Simulation summary

cubic ordered Mg0.75Zn0.25O (Pm-3m) was studied in PBEsol+U, where its cell volume per atom equals 9.5 Å^3/atom.
Within DFT-PBEsol, Hg2SnGeSb4 (I-4) is found to have a density of states within about 0.2 eV of the Fermi energy of 0.080 states/eV per atom.
orthorhombic ordered In0.75Ga0.25P (Pmm2) (at the lattice parameters of In3GaAs4) was studied in HISS+SOC, where its calculated min. direct gap equals 1.200 eV. Experimentally, In0.75Ga0.25P (P63mc) has a band gap of 1.6 eV (nanostructure, 10 K, photoluminescence assigned to band-to-band emission).
Within MS-PBEl, tetragonal TaVSi2As2 (P4mm) is found to have a cell volume per atom of 15.1 Å^3/atom.
Within PET-MAD-S 1.6 (machine-learned potential), SrNa6F8 (R-3) is found to have a B0 of 48 GPa.
orthorhombic Zr2AuCu (Cmmm) was studied in PET-OMat-S (machine-learned potential), where its lowest ω_opt(Γ) (< 0 if imaginary) equals 54.57 cm-1.
orthorhombic CdSn3O4 (Amm2) ((001) biaxial strain, ε = +2%) was studied in r2SCAN+D3(BJ) (remark: without LO-TO splitting), where its highest Γ-point phonon frequency equals 493 cm-1.
tetragonal MgTl2SiSe4 (I-42m) ((001) biaxial strain, ε = -1%) was studied in DFT-HSE06, where its lattice constant a equals 8.068 Å, its cell length c equals 6.588 Å, its calculated density equals 6.017 g/cm³, its average nearest-neighbor distance ⟨dNN⟩ equals 2.582 Å, its shortest Se nearest-neighbour distance equals 2.292 Å and its longest Se bond length in the first coordination shell equals 2.292 Å.
Within optB88-vdW, AlInGa4P4Sb2 (C2) (remark: doubtful: it includes the strain energy of another functional's geometry) is found to have a formation energy from the elements of -0.28 eV/atom.
Within DFT-PBEsol, tetragonal Ge5C3 (I-42m) is found to have an elastic Debye temperature θD of 580.6 K.
Within PET-OMat-S (machine-learned potential), Mg4PdSn (I422) (remark: without LO-TO splitting) is found to have a highest Γ-point phonon frequency of 252 cm-1.
tetragonal CoSi2 (cobalt disilicide) (I4/mcm) was studied in DFT-r2SCAN, where its density of states within about 0.2 eV of the Fermi energy equals 0.320 states/eV per atom.